Calculated properties

ordered Pd₅Zn₀.₅Hg₀.₅ (#12) by r2SCAN meta-GGA => unit cell dimension a 9.209 angstrom, unit-cell parameter b 8.315 angstrom, unit cell dimension c 4.825 angstrom, ρ 12.12 g/cc, average nearest-neighbor distance 2.722 angstrom, lattice parameter β (conventional cell) 99.56 degrees
rubidium calcium hydride RbCaH₃ (#221) by DFT-LDA => wavenumber of the lowest-lying optical phonon at the Brillouin zone centre (negative if imaginary) 108.3 cm^-1
TiAu₂ intermetallic (#139) by r2SCAN meta-GGA => mean atomic volume 16.9 Å3/atom; vs measured: volume = 16.74 Å³/atom (diffraction)
indium gallium aluminum antimonide In₃GaAl₃Sb₇ (#160) by r2SCAN meta-GGA => calculated lowest direct bandgap 0.230 eV
Na₃Sr₃AsSb₂ (#189), at the lattice parameters of Na₃Ba₃AsSb₂ by r2SCAN meta-GGA (remark: without LO-TO splitting) => ω_max(Γ) 176 cm^-1
titanium iridium germanide Ti₂IrGe₅ (#21) by HSE06 hybrid DFT (remark: doubtful: it includes the strain energy of another functional's geometry) => heat of formation -0.31 eV/atom
ordered PdGe₀.₅Si₀.₅ (#26) by GGA-PBEsol => calculated energy gap 0.00 eV
Be₂SnSiAs₄ (#82), biaxially strained by -0.8% in the (110) plane by r2SCAN meta-GGA => wavenumber of the lowest-lying optical phonon at the Brillouin zone centre (negative if imaginary) 99.84 cm^-1